Simulation summary

Experiment gives Cs2AgBiBr6 (Fm-3m) a band gap of 2.02 eV. At the GW (G0W0 from r2SCAN) level, Cs2AgBiBr6 (space group Fm-3m) shows a calculated electronic band gap of 2.68 eV.